First-principles data

[RPBE] rock-salt HfN [Fm-3m] (remark: without LO-TO splitting): highest zone-center phonon = 468 cm⁻¹
[GFN1-xTB (tight binding)] ordered Sn0.2Si0.8C [P3m1], -3.6% (0001) biaxial strain (remark: without LO-TO splitting): highest zone-center phonon = 905 cm⁻¹
[SevenNet-l3i5 (machine-learned potential)] PdCo3Fe4 [Im-3m] (remark: without LO-TO splitting): highest zone-center phonon = 238 cm⁻¹
[MACE-MPA-0+D3(BJ) (machine-learned potential)] ordered Zr0.5Hf0.5O2 [P21/c], ε_[001] = -2.25%, uniaxial (remark: without LO-TO splitting): highest zone-center phonon = 760 cm⁻¹
[PET-OMat-S (machine-learned potential)] FePtNi6 [P4/mmm] (remark: without LO-TO splitting): highest zone-center phonon = 273 cm⁻¹
[r2SCAN] Al3NP2 [P3m1], +3% (0001) biaxial strain (remark: without LO-TO splitting): highest zone-center phonon = 690 cm⁻¹
[PBEsol] delafossite CuInO2 [R-3m], -1% biaxial strain in the (10-10) plane (remark: without LO-TO splitting): highest zone-center phonon = 673 cm⁻¹; vs experimental value: unstrained CuInO2 (3-layer polytype, R-3m): highest zone-centre phonon = 678 cm⁻¹ (powder, Raman)
[PET-OMat-S (machine-learned potential)] TiSnS4 [P-4m2] (remark: without LO-TO splitting): highest zone-center phonon = 361 cm⁻¹
[PET-OMat-S (machine-learned potential)] Ga4PBiSb2 [I-4] (remark: without LO-TO splitting): highest zone-center phonon = 306 cm⁻¹
[PBEsol] ordered Sn0.25Si0.75 [R3m], ε_[11-20] = +1%, uniaxial (remark: without LO-TO splitting): highest zone-center phonon = 463 cm⁻¹
[LDA] VH2 (vanadium dihydride) [Fm-3m], constrained to the TiH2 lattice (remark: without LO-TO splitting): highest zone-center phonon = 1197 cm⁻¹
[PET-OMAD-S (machine-learned potential)] ordered In0.5Ga0.5Se [P4/mmm], +3% (001) biaxial strain (remark: without LO-TO splitting): highest zone-center phonon = 177 cm⁻¹
[r2SCAN] AlCu2ScO4 [P-3m1] (remark: without LO-TO splitting): highest zone-center phonon = 771 cm⁻¹
[PBEsol] ordered Sc0.75Ga0.25N [R-3m], constrained to the Sc3InN4 lattice (remark: without LO-TO splitting): highest zone-center phonon = 608 cm⁻¹
[PET-OMat-S (machine-learned potential)] LiZn [Pm-3m] (remark: without LO-TO splitting): highest zone-center phonon = 335 cm⁻¹
[PBEsol] NbSiC2 [P63mc], external pressure of 5 GPa (remark: without LO-TO splitting): highest zone-center phonon = 731 cm⁻¹
[PET-OMat-S (machine-learned potential)] ordered MgS0.5Se0.5 [R-3m] (remark: without LO-TO splitting): highest zone-center phonon = 337 cm⁻¹
[PET-OMAD-S+D3(BJ) (machine-learned potential)] GaScAs2 [P3m1] (remark: without LO-TO splitting): highest zone-center phonon = 308 cm⁻¹
[r²SCAN+rVV10] ordered In0.5Ga0.5S [P63mc] (remark: without LO-TO splitting): highest zone-center phonon = 331 cm⁻¹
[PET-OMat-S (machine-learned potential)] ordered RuGe0.25Si0.75 [R3] (remark: without LO-TO splitting): highest zone-center phonon = 421 cm⁻¹
[PBE] cubic gallium(III) arsenide, -2.4% (001) biaxial strain, out-of-plane dimension fixed (remark: without LO-TO splitting): highest zone-center phonon = 269 cm⁻¹; vs experimental value: unstrained GaAs (F-43m): highest zone-centre phonon = 269 cm⁻¹ (far-infrared ellipsometry)
[MACE-MPA-0+D3(BJ) (machine-learned potential)] Zr2HfSiO8 [C222] (remark: without LO-TO splitting): highest zone-center phonon = 813 cm⁻¹
[PBEsol] PbSi3C4 [P3m1] (remark: without LO-TO splitting): highest zone-center phonon = 903 cm⁻¹
[PBEsol] Cs5AgTe3 [P-62m] (remark: without LO-TO splitting): highest zone-center phonon = 132 cm⁻¹
[CHGNet 0.3.0 (machine-learned potential)] wurtzite GaP [P63mc], +2% biaxial strain in the (10-10) plane (remark: without LO-TO splitting): highest zone-center phonon = 222 cm⁻¹; vs experimental value: unstrained GaP (F-43m): highest zone-centre phonon = 364.8 cm⁻¹ (far-infrared ellipsometry)
[PBEsol] NiZn4 [Im-3m] (remark: without LO-TO splitting): highest zone-center phonon = 317 cm⁻¹
[GFN1-xTB (tight binding)] willemite-II silicon nitride [I-43d], external pressure of 12 GPa (remark: without LO-TO splitting): highest zone-center phonon = 818 cm⁻¹; vs experimental value: Si3N4 (beta, P63/m) at ambient pressure: highest zone-centre phonon = 1045 cm⁻¹ (ceramic, 300 K, micro-Raman)
[PET-OMat-S (machine-learned potential)] ordered Sn0.5Si2.5N4 [R-3m] (remark: without LO-TO splitting): highest zone-center phonon = 881 cm⁻¹
[GFN1-xTB (tight binding)] ordered W0.5Mo0.5SSe [P-6m2], ε_[1-100] = +2%, uniaxial (remark: without LO-TO splitting): highest zone-center phonon = 430 cm⁻¹
[PET-OMAD-S (machine-learned potential)] W5MoN6 [P3m1] (remark: without LO-TO splitting): highest zone-center phonon = 777 cm⁻¹
[r2SCAN] InGa2P3 [I-4m2], -1.2% uniaxial strain along [100] (remark: without LO-TO splitting): highest zone-center phonon = 368 cm⁻¹
[PBEsol] AlNb [Cmmm] (remark: without LO-TO splitting): highest zone-center phonon = 321 cm⁻¹